Simulation summary

Compound	Space group	Case	Method	Remark	Calculated electronic band gap [eV]	experimental value
hexagonal CrIr5	P-62m, hexagonal	-	PBEsol+SOC	-	0.0	-
Ca4Zr3O10	I4/mmm	-	HSE06 hybrid DFT	-	4.7	-
tetragonal Li2MnSnSe4	I-4, tetragonal	+3% (001) biaxial strain, out-of-plane dimension fixed	RS-DDH	-	2.7	unstrained Li2MnSnSe4 (orthorhombic): band gap 2.03 eV
tetragonal LiBiOSe	P4/nmm, tetragonal	-0.75% isotropic strain within the (001) plane	AM05+SOC	-	1.1	-
trigonal Ga3Al3P2Sb4	P3m1, trigonal	+0.75% uniaxial deformation along [11-20]	r2SCAN meta-GGA	-	0.0	-
K4SSe	P4/mmm	-	evGW@r2SCAN	-	4.7	-
tetragonal PtAu2Zn3	P4/mmm, tetragonal	-	r2SCAN meta-GGA	-	0.0	-
monoclinic Ba2N2F	C2/c, monoclinic	+1% isotropic strain within the (001) plane	HSE06 hybrid DFT	doubtful: a missing or small moment may come from starting with too little spin, or none	0.0	-
tetragonal MgTl2SiSe4	I-42m, tetragonal	-	r2SCAN meta-GGA	-	1.0	-
InGaB2N4	I-42m	at 1.5 GPa	HSE06 hybrid DFT	-	3.3	-
monoclinic Y2H2SeS3	Pm, monoclinic	+1.5% uniaxial deformation along [010]	r2SCAN meta-GGA	-	2.4	-
PtCoO2	R-3m	+1.5% shear strain between [1-100] and [11-20]	HSE06 hybrid DFT	-	0.0	unstrained PtCoO2 (delafossite 3R, R-3m): band gap 0 eV (metallic, no gap)
tetragonal Ag4Pd4Ge	I4/mmm, tetragonal	-	PBEsol+DMFT	-	0.0	-
orthorhombic LaLuInF7	Amm2, orthorhombic	-	HISS	-	5.3	-
monoclinic ordered In0.2Ga0.6Al0.2As0.4Sb0.6	Cm, monoclinic	-	DFT (PBEsol)	doubtful: the gap is so narrow that the bands may be crossed or inverted	0.1	-
rhombohedral CoZnSn2O6	R3, rhombohedral	-	r2SCAN+rVV10	-	0.6	-